{"compound": "CdHgZn2S4", "space_group": "Cm", "system": "(010) surface, 9.9 Å film", "method": "DFT-PBEsol", "calculated smallest direct gap [eV]": 1.605}
{"compound": "zinc-blende indium phosphide", "space_group": "F-43m", "system": "(1 1 0) face, 10.5 Å film", "method": "DFT (r2SCAN)", "calculated smallest direct gap [eV]": 1.373, "experiment": "bulk InP (zinc blende, F-43m): band gap = 1.34 eV (300 K)"}
{"compound": "ordered Zr0.25Hf0.75O2", "space_group": "Pmmm", "system": "neutral O-site vacancy (site 4 of 4), 24-atom cell", "method": "AM05", "calculated widest gap near the Fermi level [eV]": 2.257, "calculated gap between filled and empty levels [eV]": 0.815}
{"compound": "rock-salt rubidium chloride", "system": "(0 0 1) face, 9.8 Å film", "method": "PBE+D3(BJ)", "electron affinity [eV]": 1.21, "experiment": "RbCl (Fm-3m): electron affinity = 0.5 eV (film, photoelectric yield with synchrotron radiation)"}
{"compound": "tin disulfide (SnS2)", "space_group": "Fd-3m", "system": "neutral Sn-site vacancy, 48-atom cell", "method": "HSE06@PBE", "calculated gap between filled and empty levels [eV]": 0.964, "net spin moment of the cell [μB]": 1.997, "largest spin moment on one atom [μB]": 0.322}
{"compound": "15R-SiC", "space_group": "R3m", "system": "neutral Si vacancy (site 2 of 5), 70-atom cell", "method": "DFT-PBEsol", "calculated gap between filled and empty levels [eV]": 0.000}
{"compound": "titanium dioxide (TiO2)", "space_group": "Pnma", "method": "HSEsol", "calculated widest gap near the Fermi level [eV]": 4.448, "calculated gap between filled and empty levels [eV]": 4.448, "experiment": "TiO2 (anatase, I41/amd): band gap = 3.2 eV (bulk value)"}
{"compound": "Ag8S3O", "space_group": "F-43m", "method": "r2SCAN0+D4", "calculated band gap [eV]": 3.23}
{"compound": "B3 zinc oxide", "method": "PBE0@PBE", "calculated band gap [eV]": 3.21, "experiment": "band gap = 3.27 eV (zinc blende)"}
{"compound": "GaAlIn2P4", "space_group": "Cm", "system": "(0 1 0) face, 10.1 Å film", "method": "SevenNet-l3i5 (machine-learned potential)", "surface energy [J/m2]": 0.66}
{"compound": "α-lead(II) oxide", "space_group": "P4/nmm", "system": "nanosheet, 1 layer", "method": "rev-vdW-DF2", "electron affinity [eV]": 2.32}
{"compound": "CoMn", "space_group": "Pm-3m", "system": "(1 1 0) face, 9.9 Å film", "method": "optB86b-vdW", "density of states within about 0.2 eV of the Fermi level [states/eV per atom]": 1.183, "spin polarisation near the Fermi level [%]": 38.50, "largest spin moment on one atom [μB]": 3.165}
{"compound": "GaAlIn4As6", "space_group": "Cm", "method": "RPBE", "remark": "doubtful: it includes the strain energy of another functional's geometry", "formation energy [eV/atom]": -0.29}
{"compound": "Sn4S4Te3Se", "space_group": "P3m1", "system": "sheet, 1 layer", "method": "PBE+D3(BJ)", "cleavage energy [J/m2]": 0.39}
{"compound": "luzonite-type In0.25Ga0.75N", "method": "DFT-PBEsol", "volume [Å³/atom]": 12.3}
{"compound": "omega-phase titanium", "system": "(10-10) face, 12.9 Å film", "method": "DFT-PBE", "surface energy [J/m2]": 2.09, "experiment": "Ti (phase not stated): mean surface energy = 1.69 J/m² (at the melting point)"}